DFT results

When ScPd2Sn intermetallic [P63/mmc, #194] is calculated with PET-MAD-S 1.6 (machine-learned potential), the C44 is 23.08 GPa, the Poisson's ratio (Voigt–Reuss–Hill average) is 0.357, the isotropic aggregate VP is 4.394 km/s, the S-wave velocity of the polycrystalline material is 2.072 km/s and the θD from the mean sound velocity is 262.3 K. Experiment gives ScPd2Sn (cubic L21 Heusler, Fm-3m) a Debye temperature of 277 K (ceramic, calorimetric, relaxation calorimetry).

We ran DFT-PBEsol on CoNi3 [P4/mmm] and found that its C12 is 89.32 GPa, its C13 is 178.6 GPa, its C33 is 333.6 GPa, its C44 is 157.8 GPa, its largest on-site spin moment is 1.688 μB and its Poisson's ratio (Voigt–Reuss–Hill average) is 0.284. In experiments on CoNi3 (alloy, Fm-3m), the ordered moment is 1.9 μB (for Co, neutron diffuse scattering).

When BaIrRhCu [R3m] is calculated with DFT (r2SCAN), the density of electronic states g(E) within roughly 0.4 eV on either side of the Fermi level is 0.595 states/eV per atom, the spin polarization near EF is -39.54 % and the largest on-site spin moment is 0.588 μB.

When a (100) slab of WNiAl intermetallic [Cmmm, #65] (8.1 Å thick) is calculated with r²SCAN+rVV10, the surface energy γ is 2.7 J/m2.

When a (11-20) slab of barium tin telluride Ba2SnTe3 [P-3m1, #164] (11.9 Å thick) is calculated with DFT (r2SCAN), the surface energy γ is 0.4 J/m2.

We ran SCAN+rVV10 on a (11-20) slab of PdAuSnBi intermetallic [P3m1, #156] (8.6 Å thick) and found that its density of electronic states g(E) within roughly 0.2 eV on either side of the Fermi level is 0.489 states/eV per atom.

When a neutral vacant palladium site (next to 1 In, 7 Pd and 3 Sn) in Pd8InSn2 intermetallic [Immm, #71] (33 atoms per supercell) is calculated with DFT-PBEsol, the density of electronic states g(E) within roughly 0.4 eV on either side of the Fermi level is 0.361 states/eV per atom.

When a neutral As vacancy in Ti5As3 [P63/mcm] (32-atom cell) is calculated with DFT (r2SCAN), the avg. 1NN radial relaxation around the defect (+ outward, − inward) is -0.072 Å and the largest displacement of a host atom is 0.282 Å.

We ran DFT (r2SCAN) on Ni substituting for Fe in ScFeC2 [P4/nmm] (1 in 8) and found that its density of electronic states g(E) within roughly 0.4 eV on either side of the Fermi level is 0.348 states/eV per atom, its spin polarization near EF is -40.49 %, its net magnetic moment of the simulation cell (spin only) is 6.129 μB and its largest on-site spin moment is 1.656 μB.

When a neutral zinc-on-magnesium antisite (next to 8 Ba and 6 Mg) in ordered BaMg0.75Zn0.25 [P4/mmm, #123] (relative to the pure elements, supercell of 32 atoms) is calculated with DFT-PBEsol, the formation energy E_f is 0.0 eV.

We ran DFT-PBEsol on BaAs2P [C2/m] and found that its formation energy per atom is -0.6 eV atom⁻¹.

We ran RPA@r²SCAN on the gallium iron nitride GaFe3N4 [P-43m, #215] (remark: doubtful: a missing or small moment may come from starting with too little spin, or none) and found that its formation energy per atom is 0.1 eV atom⁻¹.